Computed values

According to GGA-PBE, monoclinic iridium cobalt nickel silicide Ir2CoNi5Si8 (space group Pm, No. 6) (-2% uniaxial deformation along [010]) has a longest distance from Co to its first shell of neighbours of 2.855 Å and a mean transverse strain of 0.824 %.
According to SevenNet-0 (machine-learned potential), rhombohedral Al2AsSb (space group R3m, No. 160) (uniaxial ε_[11-20] = +3%, ε_⊥ = 0) (remark: without LO-TO splitting) has a highest zone-center phonon frequency of 300 cm-1.
According to GGA-PBE, orthorhombic tungsten titanium oxide WTiO4 (space group Cmmm, No. 65) has a bulk modulus of 234 GPa.
At the GGA-PBEsol level, trigonal cesium thallium titanium fluoride CsTlTiF6 (space group P3m1, No. 156) (-3% uniaxial deformation along [11-20]) shows a lattice constant a of 6.032 Å, a lattice constant c of 5.181 Å, a density of 5.192 g/cm³, a mean distance to the nearest neighbour of 2.108 Å, a shortest distance from Tl to its first shell of neighbours of 2.819 Å and a longest distance from Tl to its first shell of neighbours of 3.102 Å.
When ZnO (P63mc) is measured, the volume is 11.90 Å³/atom (298 K, diffraction). At the PW91 level, tetragonal zinc(II) oxide (space group P4_2/mnm, No. 136) shows a volume of 12.8 Å³/atom.
When CoFe (Pm-3m) is measured, the saturation moment per atom is 2.5 μB (0 K). According to revPBE, B2 CoFe (space group Pm-3m) has a net magnetic moment of 2.26 μB/atom.
At the GGA-PBE level, ZnHfP2 (space group R3m) (at 1 GPa) shows a lowest optical phonon at the zone centre (negative if imaginary) of 44.57 cm⁻¹.
According to GGA-PBE, tetragonal tantalum vanadium nitride TaVN2 (space group P4/mmm, No. 123) (in the unit cell of TaNbN2) (remark: doubtful) has a density of states within about 0.2 eV of the Fermi level of 0.859 states/eV per atom.